Computed values

Sr6RhPt (P-31c, No. 163) by r2SCAN meta-GGA => r2SCAN plasma frequency 1.99 eV, r2SCAN resistivity of a square wire of width 8 nm at 300 K 65.5 μΩ-cm, r2SCAN electron-phonon resistivity at 77 K in the Ziman approximation 8.58 μΩ-cm, electron mean free time in the Drude model at 300 K 32.2 fs, phonon-limited temperature coefficient of resistivity α (r2SCAN, 300 K) 0.340 % per K, r2SCAN electrical resistivity anisotropy ratio (max/min) 1.36
LiCrSi2O6 pyroxene (C2/c, No. 15) by r²SCAN+U => E_f -2.85 eV/atom
BaAu2SnS4 (I222, No. 23) by r²SCAN's bands fitted to HSE06's (with spin-orbit coupling) => Eg of the adopted band structure in HSE06 with spin-orbit interaction 1.46 eV
defect chalcopyrite HgGa2S4 (I-4) by r²SCANh => calculated bandgap 2.68 eV [experimental value: band gap 2.84 eV]
Ta5Rh (C2/m) by Ziman's formula (on r²SCAN's electron-phonon coupling, with PBEsol's spin-orbit correction) => phonon-limited temperature coefficient of resistivity α (300 K) 0.356 % per K
CsCo3O6 (C2/m, No. 12) by r2SCAN meta-GGA => bulk modulus B 73 GPa
LaLuO3 (Pnma), temperature: 300 by GGA-PBEsol => lattice thermal conductivity κl parallel to c at T = 300 K from Boltzmann transport calculations with the PBEsol functional 2.15 W/m·K
MnFeCo6 (Amm2) by r²SCAN, for the best-conducting or the mean polarisation (remark: above a zero of ε1 at 7.46 eV that is too damped to count) => energy ħω_pl of the lowest plasma resonance (highest-conductivity or mean polarisation) 15.51 eV
Y4HfN4 (I4/m, No. 87) by r2SCAN meta-GGA => rigidity modulus 88 GPa, modulus of elasticity 219 GPa
K2Cd3GeAs4 (Cm) by r2SCAN meta-GGA => mean atomic volume 27.2 Å³/atom
Sr2Ca2P2O (I4/mmm, No. 139) by r2SCAN meta-GGA => calculated bandgap 1.51 eV
Nb2CP (P63/mmc) by r2SCAN meta-GGA => density 6.96 g/cm³, formation energy ΔEcp relative to the most competing phases 11 meV per atom, atomisation energy per atom 6.85 eV/atom, N(EF) 0.33 per eV per atom [experimental value: density 7.09 g/cm³ (theoretical density from lattice parameters)]
Fe3Co7 (C2/m) by r2SCAN meta-GGA => density 8.59 g/cm³, formation energy ΔEcp relative to the most competing phases 16 meV per atom, atomisation energy per atom 4.81 eV/atom, N(EF) 0.70 per eV per atom
(310)-oriented Nb4NiSi surface (P4/mcc, No. 124), no spin by r2SCAN meta-GGA => surface energy per unit area 2.78 J m-2
Th5Sc3 (Cmmm, No. 65) by r2SCAN meta-GGA => calculated bandgap 0.00 eV
TlIn3Se4 (I422, No. 97) by HSE06 hybrid DFT => calculated smallest direct gap 0.62 eV
Ca2MnTiO6 (P2_1/c, No. 14) by r²SCAN+U => E_f -3.01 eV/atom
Li2MgH4 (Pbam) by r²SCAN+rVV10 => r2SCAN phonon thermal conductivity in the a direction at 300 K from Boltzmann transport theory 5.72 W/m·K, component of the lattice thermal conductivity tensor along b at 300 K (DFT-r2SCAN, BTE) 5.23 W/m·K, lattice thermal conductivity along the c axis at 300 K (BTE, r2SCAN) 9.48 W/m·K, MFP below which phonons contribute 50% of κ_lat at 300 K (r²SCAN, BTE) 14.2 nm, lattice contribution to the thermal conductivity at 300 K (directional average, single isotope per element, r2SCAN + BTE) 7.02 W/m·K, 4ph scattering rate Γ_4ph normalised by the total rate for heat-carrying modes at 300 K (BTE with r2SCAN force constants) 15.2 %
Ta3Ni7 (P-1, No. 2) by r²SCAN+rVV10 => density 12.84 g/cm³, formation energy ΔEcp relative to the most competing phases 21 meV per atom, atomisation energy per atom 6.25 eV/atom, N(EF) 0.62 per eV per atom
Sn4TeS3 (Pm) by HSE06 hybrid DFT => calculated bandgap 0.83 eV
TaNb2B6 (P6/mmm), (11-26) surface by r²SCAN+rVV10 => surface energy per unit area 2.32 J m-2
TiMn2B4 (Immm) by r2SCAN meta-GGA => net magnetization 0.66 μ_B/atom
4H-BaRhO3 by r²SCAN+DMFT at 600 K (remark: with mostly assumed scattering) => electronic contribution to the thermal conductivity of the paramagnetic phase at 600 K (DMFT) 4.1 W/m·K
(112)-oriented Ca2La2In2N surface (I4_1/amd, No. 141) by r2SCAN meta-GGA => workfunction 2.20 eV